Calculated properties

## strontium manganese tungsten oxide (Sr2MnWO6) (P2_1/c, No. 14), +1.6% biaxial strain in the (100) plane
r2SCAN meta-GGA results
remark: not the ground state
maximum site-projected spin moment: 4.342 Bohr magnetons
ΔE vs. the undeformed cell: 4.885 meV per atom
direction-averaged in-plane stress σ_ip (positive for tension): 3.764 GPa
expt.: unstrained Sr2MnWO6 (P21/c): ordered moment = 4.54 μB (for Mn, 2.4 K, neutron powder diffraction)

## Ir2PtMn (Pmmm), on the lattice of Co2PtMn
PBEsol+DMFT results
maximum PM-phase persistent d-shell moment: 0.587 Bohr magnetons
largest unscreened (instantaneous) d-shell local moment: 2.083 Bohr magnetons
mass enhancement factor: 1.312

## lanthanum rhodium sulfide (La3RhS2) (I4/mmm, No. 139)
HSE06 hybrid DFT results
minimum optical phonon frequency ω_min at the Γ point (imaginary modes negative): 55.79 cm-1

## CdGeS2 (P4/mmm, No. 123), on the lattice of MgGeS2
LAK results
average DOS within approximately ±0.2 eV of the Fermi level: 0.033 states/eV per atom

## Nb3Al intermetallic (P4/mmm, No. 123)
DFT-LDA results
average DOS within approximately ±0.2 eV of the Fermi level: 0.701 states/eV per atom

## LiYbCu2P2 (P-3m1)
DFT (PBEsol) results
enthalpy of formation: -0.77 eV atom⁻¹

## Pd2In3 intermetallic (P-3m1, No. 164)
vdW-DF2 results
average DOS within approximately ±0.2 eV of the Fermi level: 0.318 states/eV per atom

## Cd3HgSeS3 (Imm2, No. 44)
DFT (PBEsol) results
enthalpy of formation: -0.49 eV atom⁻¹

## CdPb4SeTe4 (Imm2, No. 44)
HSE06 hybrid DFT results
remark: doubtful
conduction-band effective mass: 0.19 m₀

## PdAu2In4 intermetallic (R-3m, No. 166)
DFT (PBEsol) results
average volume per atom: 21.9 Å³/atom

## CsCl-type CsBr (Pm-3m, No. 221), -2.4% biaxial strain in the (110) plane
DFT (PBEsol) results
remark: doubtful
reciprocal of the direction-averaged inverse hole effective mass: 1.009 m₀

## W2IrPtNi2 intermetallic (P4mm, No. 99)
PET-OMat-S (machine-learned potential) results
remark: without LO-TO splitting
highest phonon wavenumber at q = 0 (without LO–TO splitting): 244 cm-1

## sodium lanthanum zirconium oxide (NaLaZr2O6) (R3, No. 146), on the lattice of NaLaTi2O6
r2SCAN meta-GGA results
calculated band-gap energy: 4.69 eV

## PtAgCu2Al6 intermetallic (P3m1, No. 156)
HSE06 hybrid DFT results
enthalpy of formation: -0.37 eV atom⁻¹

## TaRu intermetallic (P4/mmm, No. 123), +0.75% uniaxial strain along [001]
r2SCAN meta-GGA results
average DOS within approximately ±0.2 eV of the Fermi level: 0.927 states/eV per atom
average Fermi velocity: 5.141 10⁵ m/s
ΔE vs. the undeformed cell: 0.566 meV per atom
σ_uniaxial (tensile > 0): 1.594 GPa

## zirconium gallium silicide (Zr6GaSi) (P-6m2, No. 187)
HSE06 hybrid DFT results
average DOS within approximately ±0.2 eV of the Fermi level: 0.414 states/eV per atom

## MgGaScSe2STe (P1, No. 1), on the lattice of MgGaAlSe2STe
DFT (PBEsol) results
remark: doubtful
reciprocal of the direction-averaged inverse hole effective mass: 1.458 m₀

## AgTlSiSe4 (I-4)
r²SCAN-L results
average volume per atom: 26.7 Å³/atom

## Si5GeSn4 (R3m), +0.5% biaxial strain in the (10-10) plane
GFN1-xTB (tight binding) results
ΔE vs. the undeformed cell: 0.437 meV per atom
direction-averaged in-plane stress σ_ip (positive for tension): 0.503 GPa

## Sr2OTe (P4/nmm, No. 129), at 2 GPa
MS2 results
optical transition energy (median): 5.950 eV

## stannite Cu2ZnGeS4 (I-42m, No. 121)
PET-MAD-S 1.6 (machine-learned potential) results
average volume per atom: 18.6 Å³/atom

## C8H16N2O8S2 (P-1)
rVV10 results
remark: doubtful: the cell isn't fully relaxed
conduction-band effective mass: 3.61 m₀

## C4O2S4 (P21/c)
HSE06+D3 results
smallest first-neighbour distance of oxygen: 1.210 angstrom
longest O–X distance (X = first-shell neighbor): 1.210 angstrom

## manganese titanium fluoride (MnTiF6) (Fm-3m, No. 225)
DFT-LDA results
Hill-averaged Poisson ratio: 0.358
speed of sound (longitudinal, polycrystalline): 6.788 km/s
transverse wave speed c_T in a polycrystalline solid: 3.196 km/s
Debye temperature from elastic constants: 436.8 K

## orthorhombic CaTiO3
DFT (PBEsol) results
average volume per atom: 11.0 Å³/atom
expt.: volume = 11.18 Å³/atom (298 K, diffraction)

## calcium aluminum niobium oxide (Ca2AlNbO6) (Fm-3m, No. 225), on the lattice of Sr2AlNbO6
r2SCAN meta-GGA results
arithmetic mean of the Voigt and Reuss shear moduli: 99.33 GPa
VRH Young's modulus: 245.9 GPa
elastic stiffness coefficient c11: 279.2 GPa
elastic stiffness coefficient c12: 94.81 GPa
elastic stiffness coefficient c44: 104.4 GPa

## Nb4Se3S5 (P3m1, No. 156)
PET-MAD-S 1.6 (machine-learned potential) results
remark: doubtful: it includes the strain energy of another functional's geometry
enthalpy of formation: -1.11 eV atom⁻¹

## CoIn4Ni8 intermetallic (C2/m, No. 12)
MACE-MPA-0 (machine-learned potential) results
remark: without LO-TO splitting
highest phonon wavenumber at q = 0 (without LO–TO splitting): 219 cm-1

## lead tin oxide (PbSnO3) (R-3, No. 148), +4.5% uniaxial strain along [1-100]
r2SCAN meta-GGA results
c: 19.28 angstrom
theoretical density: 7.295 g/cm3
average nearest-neighbor distance: 2.109 angstrom
smallest first-neighbour distance of lead: 2.272 angstrom
longest Pb–X distance (X = first-shell neighbor): 2.303 angstrom
mean lateral strain ε_lat: -2.623 %
expt.: unstrained PbSnO3 (phase not stated): density = 8.1 g/cm³

## C12H10N2Te2 (P1, No. 1), at 3 GPa
r²SCAN+D3(BJ) results
longest C–X distance (X = first-shell neighbor): 1.492 angstrom
relative volume change: -13.47 %

## barium yttrium oxide (Ba3Y4O9) (R3, No. 146), +1% biaxial strain in the (10-10) plane
HSE06 hybrid DFT results
calculated band-gap energy: 4.90 eV
expt.: unstrained Ba3Y4O9 (R3): band gap = 5.59 eV (powder, diffuse reflectance)

## RhNi2Pt2 intermetallic (C2/m, No. 12)
DFT (PBEsol) results
enthalpy of formation: -0.03 eV atom⁻¹